Simulation summary

crystal  space group  method  calculated band-gap energy [eV]  lab value
tetragonal ZnSi7P2  I-4m2  an optimally tuned hybrid with spin-orbit coupling  0.86  -
rhombohedral CuCrO2 (copper(I) chromite)  R-3m  DFT-r2SCAN  1.95  band gap 3.2 eV
rhombohedral AgPbZrNbO6  R3  DFT-HSE06  4.04  -
Cs4Mg3Br4Cl6  Cmce  DFT-HSE06  5.84  -
monoclinic Sr3SnI2  C2/m  r2SCAN+rVV10  0.47  -
wurtzite gallium mononitride  P6_3mc  G0W0 with spin-orbit coupling  3.50  band gap 3.44 eV (2H, direct)
cubic YRu2  Fd-3m  DFT-r2SCAN  0.00  YRu2 (C14, P63/mmc): band gap 0 eV (a metal, no gap)
Cd2Se3S  P21  DFT-HSE06  1.60  -
monoclinic MgZnSi2N4  P2_1  DD-r2SCANH with spin-orbit coupling  5.99  -
CoNi4Zn2Si8  I4/mmm  DFT-PBEsol  0.00  -
monoclinic Ge9O3N10  P2_1/m  DFT-HSE06  3.62  -
tetragonal MgSiN2 (magnesium silicon nitride)  P4_12_12  DD-RSH-CAM  5.91  MgSiN2 (wurtzite-type superstructure, orthorhombic, Pna21): band gap 5.6 eV (powder, X-ray absorption and emission spectroscopy)